First-principles data

iron telluride (FeTe) (Fm-3m); AM05 (remark: not the ground state); V/N: 18.8 Å³ per atom [experimental value: FeTe (P63/mmc): volume 17.67 Å³/atom (diffraction)]
Hf3Pd2Al3 (P-62m); r²SCAN; V/N: 18.2 Å³ per atom
AgFeBr2I2 (C2); HISS; magnetic moment per atom: 0.00 μB per atom
C18H14O2Se2 (P-1), pressurized to 1 GPa; rVV10 (remark: without LO-TO splitting); highest Γ-point phonon frequency: 3117 cm^-1
Sc2In2GaN5 (R3m), pressurized to 20 GPa; SCAN (remark: doubtful); hole eff. mass (directional harmonic avg.): 0.449 m_e
Fe2PtAu3Ir2 (Pmmm); mTASK; magnetic moment per atom: 1.19 μB per atom
AgCuZnGeTe4 (I-4), -2% biaxial strain in the (001) plane; r²SCAN; V/N: 28.4 Å³ per atom
CaSb4 (P21/c); PBEsol; Hill shear modulus: 8.13 GPa; polycrystalline Young's modulus (Hill): 22.08 GPa; VRH Poisson's ratio: 0.358; longitudinal acoustic velocity (polycrystalline average): 2.708 km s⁻¹; polycrystalline transverse sound velocity: 1.273 km s⁻¹
B20-type manganese monogermanide, up-up-down-down spin configuration; AM05; DOS within ~0.2 eV of EF: 1.156 states/eV per atom; largest atomic spin magnetic moment: 0.919 μ_B [experimental value: MnGe (B20 cubic, P213): ordered moment 1.83 μB (for Mn, 10 K, neutron powder diffraction)]
BClBrI (P21/m); rev-vdW-DF2; V/N: 31.8 Å³ per atom
Y4AuAsSe2 (P-1); PET-OMAD-S (machine-learned potential); V/N: 23.7 Å³ per atom
KAu2P (I-42d), +0.75% biaxial strain in the (001) plane; TPSS (remark: doubtful); V/N: 31.8 Å³ per atom